formula  space group  system  lab value  theory  remark  result
high-pressure clinoenstatite (MgSiO₃)  -  -  bulk modulus = 104 GPa (clinoenstatite HP-C2/c, high-pressure phase)  r2SCAN  -  bulk modulus B 121 GPa
monoclinic Hg₂CdTe₃  Cc  -  -  HSE06+D3  -  net magnetic moment μ 0.00 μ_B/atom
monoclinic CaAl₂O₄  P2₁/c  (110) surface plane  -  r2SCAN  -  specific surface energy 1.50 J/m^2
rhombohedral Rh₂Sn₃S₃  R3̄  -  -  r2SCAN  -  BTE-calculated LTC along the a axis at 300 K using r2SCAN 8.40 W m⁻¹ K⁻¹; component of the lattice thermal conductivity tensor along b at 300 K (DFT-r2SCAN, BTE) 8.40 W m⁻¹ K⁻¹; c-axis lattice thermal conductivity at 300 K from the Boltzmann transport equation with r2SCAN 9.50 W m⁻¹ K⁻¹; phonon mean free path at 50% cumulative lattice thermal conductivity at 300 K (BTE, r2SCAN) 195.0 nm; isotopically pure average lattice thermal conductivity at 300 K (r2SCAN, BTE) 8.91 W m⁻¹ K⁻¹; r2SCAN BTE 4ph share of heat-carrying phonon scattering at T = 300 K 3.0 %
huntite-type PrGa₃(BO₃)₄  -  -  -  r2SCAN  4f moments left out  net magnetic moment μ 0.00 μ_B/atom
cubic Sb  Im3̄m  -  Sb (R-3m): bulk modulus = 38.3 GPa (measurement temperature between 1 and 300 K)  r2SCAN+rVV10  -  bulk modulus B 67 GPa
orthorhombic MnMoN₂  Pbcm  -  -  HSE06  -  theoretical band gap 1.24 eV
orthorhombic Sr₂Ag₅Ga₅  Pmmm  -  -  r2SCAN  -  formation enthalpy -0.28 eV/atom
orthorhombic ScGe₂  Cmcm  -  -  r2SCAN  -  mass density 5.72 g/cm3; signed distance to the hull of all other phases (positive above) 20 meV/atom; energy of cohesion 4.50 eV/atom; density of states at the Fermi energy 0.37 per eV per atom
hexagonal Y₁₀In₃Bi₃  P6̄2m  -  -  PBEsol  -  formation enthalpy -0.67 eV/atom
hexagonal LaAuSn  P6₃mc  -  -  r2SCAN  -  daylight transmittance at a film thickness of 10 nm 27 %; plasmonic quality factor −ε1/ε2 at 633 nm 0.33; reflectivity at 633 nm 63 %; reflectance difference between polarizations at 633 nm 18 points
HfSiTe  P4/nmm  -  density = 8.47 g/cm³ (calculated from lattice parameters)  optB86b-vdW  -  mass density 8.47 g/cm3; signed distance to the hull of all other phases (positive above) -30 meV/atom; density of states at the Fermi energy 0.22 per eV per atom
orthorhombic Re₃Fe₁₃  Amm2  (101) surface plane  -  r2SCAN  -  specific surface energy 2.93 J/m^2
orthorhombic Sr₄Ga₃Ge  Pmm2  -  -  r2SCAN  -  shear modulus 22 GPa; modulus of elasticity 55 GPa
La2Cu2Tl  Cmmm  -  -  PBEsol  -  net magnetic moment μ 0.00 μ_B/atom
orthorhombic LaPdSn  Pnma  -  -  r2SCAN, for the best-conducting or the mean polarisation  above a zero of ε1 at 0.90 eV that is too damped to count  lowest plasmon energy for the most conductive or the average polarisation 12.46 eV
LiTi₂O₄ spinel  -  -  -  r2SCAN  the magnetic order is undecided  net magnetic moment μ 0.08 μ_B/atom
rhombohedral Dy₄Se₃  R3̄m  -  -  r2SCAN+rVV10  -  mass density 8.35 g/cm3; signed distance to the hull of all other phases (positive above) 25 meV/atom; density of states at the Fermi energy 0.39 per eV per atom
Ho3WO7  C2221  -  -  r2SCAN+U  -  formation enthalpy -3.50 eV/atom
orthorhombic Sr₂Cu₂In  Immm  -  -  r2SCAN  -  bulk modulus B 42 GPa
Fe5Al6  Immm  -  -  r2SCAN  -  highest magnetic moment on any atom 2.47 μB; μ_0M_s 0.00 T; absolute DOS spin polarization at EF 0.00 %; energy change from FM to the most stable non-FM ordering -16 meV per magnetic atom
tetragonal Mn₅Ga₂Si  I4/mmm  -  -  r2SCAN  the magnetic order is undecided  net magnetic moment μ 0.84 μ_B/atom
monoclinic Sc₆O₅  C2/m  -  -  r2SCAN  -  mean atomic volume 12.1 Å3/atom
monoclinic CaGa₂S₄  P2₁/c  -  -  Boltzmann equation in r2SCAN  -  off-diagonal share of the lattice thermal conductivity at 300 K from r2SCAN Boltzmann transport 18.46 %; average frequency-normalised phonon broadening at 300 K at the r2SCAN level 1.9 %
orthorhombic Cs₂LiTaTe₄  Fddd  -  -  an independent-particle absorption spectrum (r2SCAN+rVV10, shifted to HSE06's gap)  -  theoretical offset of the absorption edge above Eg 0.18 eV; birefringence at 589 nm 0.311; 589 nm refractive index 2.69
monoclinic BaErAgS₃  C2/m  -  -  r2SCANh  4f moments left out  net magnetic moment μ 0.00 μ_B/atom
orthorhombic ZrO₂  Pca2₁  -  ZrO2 (P21/c): bulk modulus = 159 GPa (powder, 298 K, synchrotron X-ray diffraction under hydrostatic pressure)  r2SCAN  -  bulk modulus B 205 GPa
calcite-type InBO3  R-3c  -  -  a photodiode's simulation (drift-diffusion, with HSE06's gap and AMSET on r2SCAN's bands)  -  PD bandwidth 3.77 GHz; efficiency-bandwidth product 3.77 GHz; photocurrent density at saturation 332.3 A/cm²; quantum efficiency at a wavelength of 193 nm 100 %
monoclinic Ge(TeO₃)₂  P2₁/c  -  -  Boltzmann equation in r2SCAN  -  off-diagonal share of the lattice thermal conductivity at 300 K from r2SCAN Boltzmann transport 2.71 %; κph anisotropy ratio (max/min, 300 K, r2SCAN-BTE) 2.46; 300 K lattice thermal conductivity (LTC) in the lowest-κ direction from r2SCAN Boltzmann transport calculations 4.57 W m⁻¹ K⁻¹; average phonon linewidth-to-frequency ratio at 300 K from the Boltzmann transport equation with r2SCAN 1.30 %; average lattice thermal conductivity at 300 K (r2SCAN) 7.36 W m⁻¹ K⁻¹
tetragonal Cr₅B₃  I4/mcm  -  -  r2SCAN, for the best-conducting or the mean polarisation  above a zero of ε1 at 2.01 eV that is too damped to count  lowest plasmon energy for the most conductive or the average polarisation 13.15 eV
tetragonal AgZn₂GaS₄  I4̄2m  -  -  HSEsol  -  total (electronic + ionic) dielectric constant 8.3
triclinic MgV₂(AsO₄)₂F₂  P1  -  -  Boltzmann equation in r2SCAN+U  -  κC/(κP + κC) at T = 300 K (r2SCAN+U phonon BTE) 25.79 %; mean relative phonon linewidth at 300 K (BTE, r2SCAN+U) 3.50 %